DFT results

Task: estimate the rev-vdW-DF2 result for monoclinic Se4SnW (P2/m) (pressurized to 3 GPa) (remark: doubtful).
Answer: lattice constant a 5.568 Å and change in volume -6.470 %

Experimentally, ZrO2 (P42/nmc) has a volume of 11.16 Å³/atom (diffraction).
Q: What does PET-MAD-S 1.6 (machine-learned potential) give for t-zirconia?
A: The volume is 11.3 Å³ per atom.

Q: What does GFN1-xTB (tight binding) give for trigonal Bi4GeTe7 (P-3m1) (-0.5% (0001) biaxial strain)?
A: The volume is 28.8 Å³ per atom.

Q: What does PET-OMat-S (machine-learned potential) give for LaIrSi3 (I4mm) (-3% biaxial strain in the (001) plane)?
A: The lowest optical phonon at the zone centre (negative if imaginary) is 119.3 cm⁻¹.

Q: What does DFT-LDA give for monoclinic PtSe4Ta (C2/m) (pressurized to 3 GPa)?
A: The density of states within about 0.2 eV of the Fermi level is 0.572 states/eV per atom.

Q: What does GGA-PBE give for tetragonal La2O6RuV (P4/mmm) (pressurized to 7.5 GPa) (remark: doubtful)?
A: The density of states within about 0.2 eV of the Fermi level is 0.502 states/eV per atom and the largest spin moment on one atom is 1.250 μB.

Q: What does GGA-PBE give for antifluorite magnesium stannide (Fm-3m) (pressurized to 1 GPa)?
A: The lowest optical phonon at the zone centre (negative if imaginary) is 191.1 cm⁻¹.

Q: What does PET-OMAD-S (machine-learned potential) give for tetragonal BaCdSb2 (I4/mmm) (-1.5% (001) biaxial strain)?
A: The energy relative to the unstrained cell is 3.885 meV/atom and the mean in-plane stress, positive in tension is -1.399 GPa.